W2Se3S, sheet, +2% biaxial strain in its plane by HSE06 hybrid DFT → calculated E$_g$ (direct) 1.985 eV
Cr3Co3Bi2 in P-6m2 by MACE-MPA-0 (machine-learned potential) → formation energy 0.41 eV/atom
monoclinic ZrCl$_4$ in P2/c, +1.2% uniaxial strain parallel to [100] by DFT-LDA → energy difference ΔE with respect to the unstrained lattice 0.210 meV per atom, σ$_{uniaxial}$ (tensile > 0) 0.218 GPa
AlGa3O6 in R3, +2% biaxial strain in the (0001) plane by PET-OMAD-S (machine-learned potential) → volume 9.7 Å³/atom
monoclinic HfZr$_3$O$_8$ in C2/m, at 8 GPa by r2SCAN meta-GGA → average electron effective mass 0.86 mₑ
monoclinic Sc$_2$AlInN$_4$ in Cm by PET-OMat-S (machine-learned potential) → volume 11.2 Å³/atom
cubic NaCaNbBiO$_6$ in F-43m by MACE-MPA-0 (machine-learned potential) → formation energy -2.10 eV/atom
SnSi3O8 in Pmm2 by DFT (PBE) → volume 9.2 Å³/atom
Al2PAs in P-4m2 by GFN1-xTB (tight binding) (remark: without LO-TO splitting) → highest optical phonon frequency at Γ 389 cm^-1
hexagonal MoP in P6$_3$/mmc, P63/mmc starting geometry by WC → N(E) within ~0.2 eV of E$_F$ 0.436 states/eV per atom, ΔE relative to the WC-type structure 20.67 meV per atom
monoclinic Ge$_4$HfSnO$_8$ in P2/m by SCAN → orientationally averaged effective hole mass (harmonic average) 1.335 mₑ
cubic Ni$_2$CuSn in F-43m, at 1.5 GPa by DFT (PBEsol) → volume 12.8 Å³/atom; vs experiment: Ni2CuSn (Fm-3m) at ambient pressure: volume = 13.05 Å³/atom (diffraction)
tetragonal MgScS$_2$I in I-4m2 by DFT (PBEsol) → compression modulus 53 GPa
MgZn2Se3 in P3m1 by DFT-LDA → formation energy -0.83 eV/atom
orthorhombic HgCdSeTe in P222$_1$ by PET-OMat-S (machine-learned potential) → volume 33.4 Å³/atom
Nb4SiSe4, sheet by AM05 (remark: doubtful) → work function Φ 5.19 eV
orthorhombic HfNbTi$_2$Si$_4$ in Pmmm by DFT (PBEsol) → maximum first-shell Hf–neighbour separation r$_{max}$ 2.912 Å
orthorhombic Th$_2$CeO$_6$ in Immm, -0.8% uniaxial strain parallel to [001] by DFT (PBEsol) → energy difference ΔE with respect to the unstrained lattice 0.630 meV per atom, σ$_{uniaxial}$ (tensile > 0) -1.770 GPa
rutile HfO$_2$, at 12 GPa by WC → calculated E$_g$ (direct) 4.096 eV; vs experiment: HfO2 (monoclinic, P21/c) at ambient pressure: smallest direct gap = 5.61 eV (powder, 300 K, diffuse reflectance)
trigonal Mn$_3$Co$_6$Ga$_2$Sn in P-3m1 by DFT (PBEsol) → volume 11.7 Å³/atom
trigonal Y$_3$Sc$_2$AlN$_6$ in P3m1, P3m1 ordered phase, 7% dissimilar pairs by DFT-LDA (remark: doubtful: it includes the strain energy of another functional's geometry) → formation energy -1.94 eV/atom
orthorhombic BaO$_2$ in Pnma by r2SCAN meta-GGA → ρ 5.625 g/cm3, ⟨d$_{NN}$⟩ 1.813 Å, a 8.601 Å, length of lattice vector b 5.366 Å, unit-cell parameter c 4.331 Å; vs experiment: BaO2 (tetragonal, I4/mmm): density = 5.43 g/cm³
NbTi3O8 in C222 by DFT (PBEsol) (remark: doubtful: it includes the strain energy of another functional's geometry) → formation energy -3.09 eV/atom
InGa4AsSb4 in R3m by PET-OMat-S (machine-learned potential) → lowest optical-branch frequency at the BZ center (negative for an imaginary mode) 28.82 cm^-1
KLaSn2O6 in P4/mmm, at 7.5 GPa by WC → volume 13.1 Å³/atom
thortveitite-type In2Ge2O7 in C2/m, -1% uniaxial strain along [010] by rev-vdW-DF2 → calculated bandgap energy 1.98 eV; vs experiment: unstrained In2Ge2O7 (C2/m): band gap = 4.43 eV
monoclinic Zr$_5$TiN$_6$ in C2/m, +4.5% uniaxial strain parallel to [001] by r²SCAN+rVV10 → N(E) within ~0.4 eV of E$_F$ 0.353 states/eV per atom
Ti2CN in Pmm2, +0.8% uniaxial strain along [010] by DFT (PBE) → N(E) within ~0.2 eV of E$_F$ 0.739 states/eV per atom, mean Fermi velocity ⟨v$_F$⟩ 2.275 10⁵ m/s, energy difference ΔE with respect to the unstrained lattice 0.843 meV per atom, σ$_{uniaxial}$ (tensile > 0) 2.986 GPa
cubic Cr$_3$Si in Pm-3n by PET-OMat-S (machine-learned potential) → formation energy -0.34 eV/atom; vs experiment: formation enthalpy = -33 kcal/mol (298 K)
monoclinic ZrVSe$_2$Te$_2$ in Pm, strained +2.25% in shear between [010] and [001] by DFT-LDA → N(E) within ~0.2 eV of E$_F$ 0.575 states/eV per atom, spin polarisation near the Fermi level 57.40 %, largest atomic spin magnetic moment 1.537 μB
monoclinic VNbSe$_4$ in P2$_1$/c, nonmagnetic calculation by rev-vdW-DF2 (remark: doubtful: it includes the strain energy of another functional's geometry) → relative energy vs. FM start 100.9 meV per V atom
Ag3CuIn4 in Pmm2 by DFT-LDA (remark: doubtful: it includes the strain energy of another functional's geometry) → formation energy 0.06 eV/atom